Computed values

AlOF (Pmmn) by r2SCAN => mean atomic volume 10.1 A^3/atom
FeSi-type RuSi by r2SCAN => mean atomic volume 13.0 A^3/atom
zincblende ZnO by r²SCAN+rVV10 => mean atomic volume 11.7 A^3/atom; vs expt.: ZnO (P63mc): volume = 11.90 Å³/atom (298 K, diffraction)
barium calcium oxide BaCa₂O₃ (P3̄m1, no. 164) by r2SCAN => mean atomic volume 16.0 A^3/atom
lanthanum magnesium nitride La₃MgN (Pm3̄m, no. 221) by r2SCAN => mean atomic volume 27.8 A^3/atom
rocksalt CaO by r²SCAN+rVV10 => mean atomic volume 13.7 A^3/atom; vs expt.: volume = 13.92 Å³/atom (298 K, diffraction)
Y2Zn5Si (Cmcm) by r2SCAN => mean atomic volume 18.1 A^3/atom
cobalt copper germanide Co₂CuGe₂ (P6̄m2, no. 187) by r2SCAN => mean atomic volume 13.2 A^3/atom